{"formula": "(011̄2) NiCuAl surface", "sg": "P3̄m1", "case": "non-spin-polarized", "xc": "r2SCAN meta-GGA", "workfunction [eV]": 4.8}
{"formula": "K2NiF4-type Ba₂RuO₄", "sg": "I4/mmm", "case": "neutral O vacancy defect (v_O)", "xc": "r2SCAN with the RPA's correction", "RPA-corrected E_f(V_O) [eV]": 3.78}
{"formula": "Mg₃TeSe₂", "sg": "P3̄m1", "xc": "r2SCAN+rVV10", "mean atomic volume [Å³/atom]": 22}
{"formula": "Y₅Te₇", "sg": "C2/m", "xc": "r2SCAN meta-GGA", "formation enthalpy [eV atom⁻¹]": -1.6}
{"formula": "CdIn₂GeN₄", "sg": "I4̄2m", "xc": "r2SCAN meta-GGA", "crystallographic density Dx [g cm⁻³]": 6.82, "formation energy with respect to competing phases [meV per atom]": 13, "cohesive energy (E_coh) [eV atom⁻¹]": 3.69}
{"formula": "Sr₃In₃Al", "sg": "Imm2", "xc": "r2SCAN+rVV10", "formation enthalpy [eV atom⁻¹]": -0.5}
{"formula": "La₄Ti₃O₁₂", "sg": "R3̄", "expt.": "volume 12.33 Å³/atom (diffraction)", "xc": "r2SCAN+U", "mean atomic volume [Å³/atom]": 12}
{"formula": "(0001) Pt₃In₂ surface", "sg": "P6₃/mmc", "xc": "the study of adsorption in HSE06+D4 (starting from r2SCAN's structures)", "H adsorption energy (HSE06+D4) [eV]": -0.75, "adsorption energy E_ads of CO calculated using HSE06 with the D4 dispersion correction [eV]": -1.35, "ΔΔE_ads(H − CO) with the D4-corrected HSE06 hybrid functional [eV]": 0.60}
{"formula": "Ba3CrO6", "sg": "R-3", "xc": "DFT (PBEsol)", "crystallographic density Dx [g cm⁻³]": 5.99}
{"formula": "GaAl₂Te₃", "sg": "C2/m", "xc": "DD-r2SCANH with spin-orbit coupling", "offset of the lowest direct gap above the band gap computed with DD-r²SCANH [eV]": 0.13}
{"formula": "Pb2HgO2I2", "sg": "C2/m", "xc": "r2SCAN+rVV10", "formation enthalpy [eV atom⁻¹]": -0.9}
{"formula": "(100) Ni₂Pt₃ surface", "sg": "P1̄", "xc": "r2SCAN meta-GGA", "workfunction [eV]": 5.2}
{"formula": "SnGeO4", "sg": "Cmmm", "case": "interstitial Br", "xc": "r2SCAN, against HSE06's band edges", "donor ionization energy [eV]": 0.42, "energy of the defect's acceptor level (E_VBM = 0) [eV]": 2.57, "ionisation energy of the defect's deepest level with respect to the closer band edge [eV]": 1.42}
{"formula": "Sr₄Zr₃O₁₀", "sg": "Pbca", "xc": "G0W0 with the Bethe-Salpeter equation (from r2SCAN)", "calculated optical bandgap at the G0W0/BSE level [eV]": 5.38, "lowest direct exciton energy (G0W0+BSE) [eV]": 5.44, "calculated exciton binding energy Eb accounted for in the optical band gap [eV]": 0.55}
{"formula": "PbSn2As2", "sg": "R-3m", "xc": "r2SCAN+rVV10", "magnetic moment [Bohr magnetons per atom]": 0.0}
{"formula": "RbBa₂As₅", "sg": "Cmc2₁", "xc": "r2SCAN+rVV10", "mean atomic volume [Å³/atom]": 31}